Computed values

DFT (r2SCAN) gives Al4GeAs2Se (#121) a max. Γ phonon freq. (computed cell) of 389.3 1/cm. r²SCAN+rVV10 predicts that CoC2N2S2 (#12) (at 2 gigapascals) has a length of lattice vector a of 10.46 Å, a unit cell dimension b of 3.592 Å, a ρ of 2.762 g cm⁻³, an average distance from each atom to its closest neighbor of 1.414 Å, a minimum first-shell distance around S of 1.638 Å and a longest S–neighbour distance in the first coordination sphere of 1.638 Å. In experiments on CoC2N2S2 (C2/m) at ambient pressure, the density is 1.955 g/cm³. In experiments on CoC2N2S2 (C2/m), a = 10.612, b = 3.709, c = 6.14 Å (1.5 K, neutron powder diffraction, on the paper's own axes).